First-principles data

When La3Pt2CuIn3 intermetallic (P-62m) is calculated with DFT-r2SCAN, the a-axis lattice constant is 7.739 Å, the c lattice constant is 4.128 Å, the density is 9.422 g/cm^3, the mean nearest-neighbor separation is 2.935 Å and the mean Cu–neighbor distance (6 nearest neighbors) is 2.769 Å. When Cu2FeGeSe4 (Fmm2) is calculated with DFT-PBEsol, the a-axis lattice constant is 7.814 Å, the b lattice parameter is 7.823 Å and the c lattice constant is 10.97 Å. When a Ge-for-C substitution (Ge_C) (site 1 of 2) in SrZnC2N4 (P21/m) (sublattice concentration 1/8) is calculated with DFT-r2SCAN, the a-axis lattice constant is 3.595 Å, the b lattice parameter is 6.435 Å, the c lattice constant is 10.36 Å, the average of the 2 shortest interatomic distances from the doping site is 1.675 Å and the relative change in volume per atom is 3.026 %. In the lab, CuI (P-3m1) shows a = 4.15 Å (nanostructure, high-resolution TEM and selected-area electron diffraction). In the lab, CuI (marshite, F-43m) shows a density of 5.63 g/cm³. When beta-copper(I) iodide (P-3m1) is calculated with HSE06+D3, the a-axis lattice constant is 4.189 Å, the c lattice constant is 7.363 Å, the density is 5.652 g/cm^3, the mean nearest-neighbor separation is 2.625 Å and the average spacing between adjacent layers is 7.363 Å. We ran DFT-PBEsol on a Ga-for-Sn substitution (Ga_Sn) in tin zirconium selenide (Sn2Zr3Se8) (C2/m) (sublattice concentration 1/4) and found that its a-axis lattice constant is 14.11 Å, its b lattice parameter is 7.577 Å, its c lattice constant is 6.639 Å, its average of the 6 shortest interatomic distances from the doping site is 2.815 Å and its relative change in volume per atom is -2.440 %. As measured, YAl3 (P63/mmc) has a = 6.299, c = 4.584 Å (hexagonal, low-temperature). When D019 YAl3 (P63/mmc) is calculated with DFT-r2SCAN, the a-axis lattice constant is 6.301 Å and the c lattice constant is 4.565 Å. We ran DFT-r2SCAN on a Sb-for-Sn substitution (Sb_Sn) in Sr4HgSn2 intermetallic (R-3m) (sublattice concentration 1/8) and found that its a-axis lattice constant is 5.665 Å, its c lattice constant is 27.76 Å, its average of the 8 shortest interatomic distances from the doping site is 3.481 Å and its relative change in volume per atom is -0.711 %. We ran DFT-r2SCAN on Pt4PdNi3Ge8 (Cm) and found that its a-axis lattice constant is 11.18 Å, its b lattice parameter is 7.200 Å and its c lattice constant is 6.055 Å. We ran DFT-r2SCAN on a Ta-for-Ge substitution (Ta_Ge) (site 2 of 3) in iridium germanide (IrGe4) (P3121) (sublattice concentration 1/24) and found that its a-axis lattice constant is 6.198 Å, its c lattice constant is 7.877 Å, its average of the 4 shortest interatomic distances from the doping site is 2.601 Å and its relative change in volume per atom is 0.004 %. When a Ge-for-In substitution (Ge_In) in ordered In0.25Ga0.25Al0.5Sb (P-42m) (sublattice concentration 1/6) is calculated with DFT-r2SCAN, the a-axis lattice constant is 7.814 Å, the c lattice constant is 3.183 Å, the average of the 6 shortest interatomic distances from the doping site is 2.917 Å and the relative change in volume per atom is -0.541 %. We ran DFT-r2SCAN on MgYAlGe2 (P3m1) and found that its a-axis lattice constant is 4.264 Å and its c lattice constant is 6.912 Å. When an Au-for-Ag substitution (Au_Ag) (5-fold site) in silver pyrosulfate (Ag2S2O7) (P-1) (sublattice concentration 1/8) is calculated with DFT-PBEsol, the a-axis lattice constant is 6.655 Å, the b lattice parameter is 7.178 Å, the c lattice constant is 7.195 Å, the average of the 5 shortest interatomic distances from the doping site is 2.552 Å and the relative change in volume per atom is 3.828 %. When tavorite-type HFeSO5 (C2/c) is calculated with DFT-r2SCAN (remark: not the ground state), the a-axis lattice constant is 7.445 Å, the b lattice parameter is 7.169 Å and the c lattice constant is 7.385 Å. We ran DFT-r2SCAN on a Cu-for-Si substitution (Cu_Si) (next to 8 Mo and 2 Si) in pentamolybdenum trisilicide (Mo5Si3) (C2/c) (sublattice concentration 1/12) and found that its a-axis lattice constant is 10.82 Å, its b lattice parameter is 9.661 Å, its c lattice constant is 4.874 Å, its average of the 10 shortest interatomic distances from the doping site is 2.576 Å and its relative change in volume per atom is 0.037 %. We ran DFT-r2SCAN on PdAu2Sn3 intermetallic (R-3c) and found that its a-axis lattice constant is 7.347 Å and its c lattice constant is 16.83 Å. Measurements on WAs2 (C2/m) find a = 9.079, b = 3.318, c = 7.692 Å (on the paper's own axes). We ran DFT-r2SCAN on tungsten diarsenide (WAs2) (C2/m) and found that its a-axis lattice constant is 9.075 Å, its b lattice parameter is 3.347 Å and its c lattice constant is 7.713 Å.